Computed values

When K<sub>2</sub>AuBi (space group #63) is calculated with r²SCAN, of the electrons alone, at long wavelengths, the birefringence is 0.837 and the refractive index is 2.845. We ran DFT (r2SCAN) on Na<sub>3</sub>BN<sub>2</sub> (space group #139) and found that its formation energy is -0.58 eV per atom. When ZnBeS<sub>2</sub> (space group #122) (temperature: 300, bands: hse06, carriers: holes, doping: 19) is calculated with perturbation theory (r²SCAN), the electronic permittivity, as AMSET was given it is 5.2. We ran DD-r²SCANH with spin-orbit coupling on Cs<sub>4</sub>MgBr<sub>6</sub> (space group #167) and found that its computed band gap is 6.76 eV. We ran DFT-PBEsol on PbZrS3 (space group Pnma) and found that its formation energy is -1.14 eV per atom. We ran r²SCAN, harmonic on MoGeSi (space group #107) (element: Ge) and found that its lowest optical phonon at Γ (negative if imaginary) by r2SCAN is 198 cm⁻¹, its highest phonon at Γ without the LO shift by r2SCAN is 366 cm⁻¹, its lowest phonon among the waves that double the cell (negative if imaginary) by r2SCAN is 145 cm⁻¹, its most imaginary phonon (negative, or 0 if there is none) by r2SCAN is 0 cm⁻¹, its top of the phonon spectrum by r2SCAN is 380 cm⁻¹ and its mean phonon frequency by r2SCAN is 237 cm⁻¹. When NaSrYWO6 (space group F-43m) is calculated with DFT (r2SCAN), the magnetic moment is 0.00 μB per atom. We ran r²SCAN+rVV10 on CaPbPoTe (space group #123) and found that its formation energy is -1.09 eV per atom. We ran r²SCAN with spin-orbit coupling on RbLiCd<sub>2</sub>Bi<sub>2</sub> (space group #164) (temperature: 300, doping: 20) and found that its conductivity mass with 10²⁰ electrons per cm³ at 300 K is 0.18 mₑ, its peak power factor with electrons at 300 K for 10 fs is 6.3 μW/(cm K²), its peak power factor with electrons at 300 K for 10 fs along the best axis is 9.5 μW/(cm K²), its conductivity mass with 10²⁰ holes per cm³ at 300 K is 0.32 mₑ, its peak power factor with holes at 300 K for 10 fs is 21.2 μW/(cm K²) and its peak power factor with holes at 300 K for 10 fs along the best axis is 29.2 μW/(cm K²). We ran r²SCAN+rVV10 on WO(P<sub>2</sub>O<sub>7</sub>) (space group #12) and found that its computed Kane energy of the transition across the least direct gap is 0.00 eV. When SrGa2Te4 (I4/mcm) is measured, the band gap is 0.93 eV (powder, 295 K, diffuse reflectance). When SrGa<sub>2</sub>Te<sub>4</sub> (space group #82) is calculated with r²SCAN+rVV10, the computed band gap is 1.89 eV. We ran hybrid DFT (HSE06) on RbBiS<sub>2</sub> (space group #166) and found that its magnetic moment is 0.00 μB per atom.